First-principles data

formula	space group	case	experiment	method	remark	result
ScInGa2O6	R3	-	-	GGA-PBE	-	electron effective mass m* 0.29 m_e
ordered Cd0.5Zn0.5S0.5Se0.5	Cm, #8	ε_biax = +3% in the (010) plane	-	GGA-PBE	-	hole conductivity effective mass (directional harmonic mean) 0.264 m_e; average of the two in-plane principal stresses (tension taken as positive) 2.769 GPa
MnSnN2	P3m1	-	-	rev-vdW-DF2	-	net magnetization 0.58 μB per atom
ordered Sn0.1Ge0.9	R3m, #160	-	-	GFN1-xTB (tight binding)	-	electronic density of states near the Fermi level (within about 0.2 eV) 0.053 states/eV per atom
LaGe2TaO6	P4/mmm, #123	-	-	GGA-PBE	-	electronic density of states near the Fermi level (within about 0.2 eV) 0.278 states/eV per atom
B2 AuZn	-	-	a = 3.147 Å (diffraction)	GGA-PBEsol	-	ρ 14.29 g cm⁻³; average nearest-neighbor distance 2.706 Å; a-axis lattice constant 3.124 Å; mean bond length between the Au site and its 8 nearest neighbours 2.706 Å
InGaO3	R3c, #161	-	InGaO3 (β-Ga2O3 type, C2/m): band gap 3.3 eV (approximate)	PBE0@PBE	-	calculated energy band gap 4.00 eV
VWO4	I-4m2, #119	-	-	GGA-PBEsol	-	E_form -2.17 eV atom⁻¹
ordered GaP0.25As0.75	I-42m, #121	-	GaP0.25As0.75 (alloy, F-43m): band gap 1.72 eV (film, photoluminescence)	PBE0	-	calculated energy band gap 1.82 eV
Cd3MnTe4	Pmm2, #25	ε_biax = +4.5% in the (001) plane	-	r2SCAN+rVV10	-	net magnetization 0.00 μB per atom
vanadium(III) oxychloride	-	2D sheet	-	WC	-	net magnetization 0.67 μB per atom
TiW	Pm-3m, #221	uniaxially strained by +1.2% along [111]	-	r2SCAN meta-GGA	without LO-TO splitting	ω_max(Γ) 248 cm^-1